Li2HgSiS2Se2 (Fmm2) by HSE06 -> calculated smallest direct gap 2.574 eV
KAuTe (P63/mmc) by PBEsol -> volume 31 Å³/atom; vs expt.: volume = 30.36 Å³/atom (diffraction)